First-principles data

In experiments on unstrained KZn2BO3Cl2 (R32), the optical gap is 6.39 eV (UV absorption). With PBE+D3, we obtain for rhombohedral KZn2BO3Cl2 in R32 ((0001)-plane biaxial strain: +1.6%) a theoretical band gap of 3.88 eV. As measured, K2PdC2 (P-3m1) has an optical gap of 2.55 eV (at the absorption edge's inflection point, at an unstated temperature, by diffuse reflectance, on a powder). With WC, we obtain for trigonal K2PdC2 in P-3m1 ((10-10) in-plane biaxial strain of -2.25%, no out-of-plane cell relaxation) a theoretical band gap of 1.21 eV. Measurements on unstrained SrO (Fm-3m) find a band gap of 5.8 eV. Calculations on rock-salt SrO in Fm-3m (+2% uniaxial strain along [001]) with GW (G0W0@PBE) yield a theoretical band gap of 4.89 eV. Experiment gives unstrained ZnS (cubic, F-43m) a band gap of 3.8 eV (single crystal). With PBE, we obtain for trigonal ZnS (zinc sulphide) in P3m1 (+4.5% [1-100]/[11-20] shear strain) a theoretical band gap of 1.91 eV. Calculations on NbZrSi4 in F222 (at 2.5 GPa) with r²SCAN+rVV10 yield a theoretical band gap of 0.00 eV. With HSE06, we obtain for a free-standing 2D crystal of SnPbSe2 a theoretical band gap of 1.55 eV. Calculations on hexagonal LaAuIn in P-62m with optB88-vdW yield a theoretical band gap of 0.00 eV. Experiment gives InN (phase not stated) a band gap of 0.7 eV (298 K, low doping, approximate). Calculations on rock-salt indium(III) nitride with PBE (remark: doubtful: so small a gap may close between the k-points) yield a theoretical band gap of 0.04 eV. Calculations on Nb2TaRu3 in P4/mmm with rVV10 yield a theoretical band gap of 0.00 eV. With WC, we obtain for layered perovskite Sr2RuO4 in I4/mmm a theoretical band gap of 0.00 eV. Calculations on monoclinic ordered In0.75Al0.25As in Cm with SCAN yield a theoretical band gap of 0.65 eV. With HSE06, we obtain for TiGe2O6 in C2 (on the lattice of TiSi2O6) a theoretical band gap of 6.03 eV. With HSE03, we obtain for a free-standing 2D crystal of TiSnSe4 a theoretical band gap of 0.00 eV. With PBE+D3, we obtain for monoclinic BaHgPb in C2/m ((001)-plane biaxial strain: +4.5%) a theoretical band gap of 0.00 eV. Calculations on defect chalcopyrite CdAl2Te4 with PBE0@PBE yield a theoretical band gap of 3.04 eV. With LDA, we obtain for ScCd3C in Pm-3m a theoretical band gap of 0.00 eV.